{"formula": "yttrium tantalate (YTaO4)", "sg": "No. 4", "case": "+1% biaxial strain parallel to (010)", "xc": "DFT (PBE)", "strain energy E_s [meV atom⁻¹]": 1.752, "mean biaxial stress (tension positive) [GPa]": 2.547}
{"formula": "Ni2In-type Cu2In", "xc": "DFT (PBE)", "DOS within ~0.2 eV of E_F [states/eV per atom]": 0.202}
{"formula": "magnesium zinc telluride (MgZnTe2)", "sg": "No. 115", "xc": "DFT (PBE)", "V/N [Å3/atom]": 32.0}
{"formula": "beta-silver telluride", "sg": "No. 14", "case": "-0.8% biaxial strain parallel to (010)", "xc": "DFT (r2SCAN)", "remark": "doubtful", "DOS within ~0.4 eV of E_F [states/eV per atom]": 0.039}
{"formula": "Ga4TeSe3", "sg": "No. 156", "case": "-1% biaxial strain parallel to (0001)", "xc": "PET-MAD-S 1.6+D3(BJ) (machine-learned potential)", "lowest zone-centre optic mode frequency (negative when imaginary) [cm-1]": 18.38}
{"formula": "Co2Ni2GeSi3", "sg": "No. 6", "xc": "DFT (PBE)", "DOS within ~0.2 eV of E_F [states/eV per atom]": 0.379}
{"formula": "La4AgFeO8", "sg": "Cmmm", "xc": "PBE+U", "V/N [Å3/atom]": 15.2}
{"formula": "Hg2STe", "sg": "No. 160", "case": "uniaxial strain ∥ [11-20]: +1.5%", "xc": "DFT-LDA", "a-axis lattice constant [Å]": 4.319, "lattice parameter c [Å]": 21.24, "crystal density [g/cc]": 8.051, "mean nearest-neighbour (NN) spacing [Å]": 2.585, "min. Hg–1NN distance [Å]": 2.505, "maximum first-shell Hg–neighbour separation r_max [Å]": 2.777}
{"formula": "InScO3", "sg": "P63/mmc", "xc": "SevenNet-0 (machine-learned potential)", "lowest zone-centre optic mode frequency (negative when imaginary) [cm-1]": 66.92}
{"formula": "lanthanum iron ruthenium silicide (La4FeRu3Si4)", "sg": "No. 121", "xc": "SevenNet-l3i5 (machine-learned potential)", "remark": "without LO-TO splitting", "highest phonon wavenumber at q = 0 (without LO–TO splitting) [cm-1]": 377}
{"formula": "Ti2N2O", "sg": "No. 36", "case": "uniaxial strain ∥ [100]: +1.5%", "xc": "DFT (PBE)", "remark": "doubtful", "hole eff. mass (directional harmonic avg.) [m₀]": 2.044}
{"formula": "cubic perovskite SrNbO3", "sg": "Pm-3m", "measured": "SrNbO3 (Pnma): volume = 13.07 Å³/atom (diffraction)", "xc": "DFT (r2SCAN)", "V/N [Å3/atom]": 13.2}
{"formula": "TaGeSi", "sg": "No. 3", "case": "8 GPa", "xc": "SCAN", "DOS within ~0.4 eV of E_F [states/eV per atom]": 0.321}
{"formula": "γ′-Fe3PdN", "case": "+3% biaxial strain parallel to (001)", "xc": "TPSS", "total magnetic moment per atom [μ_B/atom]": 1.66}
{"formula": "potassium bismuth oxide (KBiO2)", "sg": "No. 166", "xc": "DFT (r2SCAN)", "crystal density [g/cc]": 6.675, "mean nearest-neighbour (NN) spacing [Å]": 2.518, "a-axis lattice constant [Å]": 3.592, "lattice parameter c [Å]": 18.71, "avg. NN distance at the K site (6 neighbors) [Å]": 2.778}
{"formula": "SiO2", "sg": "C2/c", "measured": "SiO2 (amorphous): electronic permittivity = 2.25; SiO2 (quartz, P3121): refractive index = 1.553 (at 589.3 nm, 293 K)", "xc": "DFT (PBE)", "lowest zone-centre optic mode frequency (negative when imaginary) [cm-1]": 61.81, "average high-frequency dielectric constant": 2.202, "orientationally averaged refractive index in the long-wavelength limit": 1.484}
{"formula": "SiGe", "sg": "No. 156", "xc": "DFT (r2SCAN)", "V/N [Å3/atom]": 21.3}
{"formula": "SnC2Si9", "sg": "No. 143", "case": "+2% biaxial strain parallel to (0001)", "xc": "DFT (PBE)", "hole eff. mass (directional harmonic avg.) [m₀]": 0.347, "strain energy E_s [meV atom⁻¹]": 11.06, "mean biaxial stress (tension positive) [GPa]": 4.960}
{"formula": "NaMgBO3", "sg": "No. 15", "xc": "r2SCAN+rVV10", "E_f [eV atom⁻¹]": -2.70}
{"formula": "titanium molybdenum nitride (Ti3MoN2)", "sg": "No. 44", "case": "-3% biaxial strain parallel to (001)", "xc": "DFT (PBEsol)", "computed band gap [eV]": 0.00}
{"formula": "R8 tin", "measured": "Sn (I41/amd): volume = 27.06 Å³/atom (298 K, diffraction)", "xc": "PET-MAD-S 1.6 (machine-learned potential)", "V/N [Å3/atom]": 31.6}
{"formula": "SnGeO4", "sg": "No. 113", "xc": "DFT (PBEsol)", "remark": "doubtful: it includes the strain energy of another functional's geometry", "energy difference ΔE with respect to the Cmmm ordered configuration [meV atom⁻¹]": -8.737}
{"formula": "SnSSe", "case": "freestanding sheet", "xc": "hybrid DFT (HSE06)", "computed band gap [eV]": 1.69}
{"formula": "titanium tungsten germanide (Ti2WGe6)", "sg": "No. 21", "xc": "DFT (PBEsol)", "computed band gap [eV]": 0.00}